Calculated properties

[r²SCAN] Hf3SiO8 [Immm], Imm2 order: volume = 11.2 Å³/atom
[PBEsol] nickel monosilicide [Pmmn]: density = 6.363 g/cm³, mean distance to the nearest neighbour = 2.332 Å, lattice constant a = 2.982 Å, lattice constant b = 3.251 Å, lattice constant c = 4.672 Å, shortest distance from Ni to another atom = 2.332 Å; vs measured: a = 3.021 Å (synchrotron powder XRD, on the paper's own axes); NiSi (B31 (MnP type), Pnma): density = 5.86 g/cm³
[PBE] zinc-blende ZnSe [F-43m]: Poisson's ratio (Hill average) = 0.293, longitudinal speed of sound in a polycrystal = 4.269 km/s, transverse speed of sound in a polycrystal = 2.309 km/s, elastic Debye temperature = 267.3 K; vs measured: Poisson's ratio = 0.28 (sphalerite, CVD material), longitudinal speed of sound = 4.27 km/s (298 K), transverse speed of sound = 2.46 km/s, Debye temperature = 276 K
[rev-vdW-DF2] Ti4MoC5 [R-3m], +0.5% uniaxial strain along [0001]: density of states within about 0.2 eV of the Fermi level = 0.253 states/eV per atom
[rev-vdW-DF2] AlIn2Sb3 [Cm], ordering with Cm symmetry, 39% of pairs unlike: volume = 34.3 Å³/atom
[PBE] Ge2CTe6 [C222]: volume = 40.6 Å³/atom
[SevenNet-l3i5 (machine-learned potential)] Sr2GeCrO6 [P-3m1]: lowest optical phonon at the zone centre (negative if imaginary) = -75.62 cm⁻¹
[LDA] WCrB2 [Amm2], in the NbWB2 lattice: density of states within about 0.2 eV of the Fermi level = 0.736 states/eV per atom, mean Fermi velocity = 3.430 10⁵ m/s
[PBEsol] FeAsS [P21/c], -2.25% biaxial strain in the (001) plane: volume = 13.4 Å³/atom; vs measured: unstrained FeAsS (P21/c): volume = 14.62 Å³/atom (diffraction)
[SCAN] ordered Ga0.75Al0.25As [I-42m]: hole mass (harmonic mean over directions) = 0.139 m_e
[PET-OMat-S (machine-learned potential)] CoRuGeSi [P4mm]: shear modulus (Hill average) = 52.85 GPa, Young's modulus (Hill average) = 144.4 GPa, Poisson's ratio (Hill average) = 0.366, longitudinal speed of sound in a polycrystal = 5.512 km/s, transverse speed of sound in a polycrystal = 2.533 km/s, elastic Debye temperature = 360.1 K
[PET-OMAD-S (machine-learned potential)] MgSrTe4 [P21/c]: volume = 33.1 Å³/atom